rock-salt TiN in Fm-3m, -2% biaxial strain in the (111) plane / LAK / DOS within ~0.2 eV of EF 0.411 states/eV per atom / mean Fermi velocity ⟨vF⟩ 7.197 10⁵ m/s / energy relative to the unstrained structure 13.81 meV/atom / average in-plane stress (tensile positive) -12.22 GPa
Ag2HgSnSTe3 in Cm, #8, at 4 GPa / HSE06 / calculated lowest direct band-gap energy E_dir 0.888 eV
Hg4S3Se in I4/mmm / r2SCAN+SOC / DOS within ~0.2 eV of EF 0.434 states/eV per atom
IrCu2Al in F-43m, #216 / MS-PBEl / formation energy from the elements -0.32 eV/atom
platinum / PBEsol / mean atomic volume 15.0 Å^3/atom; vs measured: volume 15.09 Å³/atom (diffraction)
Zr2Te3SeCl4 in Cm, #8, applied [100]–[010] shear of +1.5% / r2SCAN0 / calculated lowest direct band-gap energy E_dir 2.417 eV / energy relative to the unstrained structure 0.555 meV/atom / shear component of the stress tensor 0.386 GPa
NaLaSeS in C2/m / PBEsol / formation energy from the elements -1.79 eV/atom
BaMg2P2 in P-3m1 / PET-OMat-S (machine-learned potential) / directionally averaged lattice thermal conductivity κL at 300 K 5.050 W m⁻¹ K⁻¹ / lattice thermal conductivity κ⊥ (normal to c) at 300 K 5.571 W m⁻¹ K⁻¹ / c-axis lattice thermal conductivity at 300 K 4.009 W m⁻¹ K⁻¹ / direction-averaged lattice contribution to the thermal conductivity at 300 K with every element isotopically pure 5.122 W m⁻¹ K⁻¹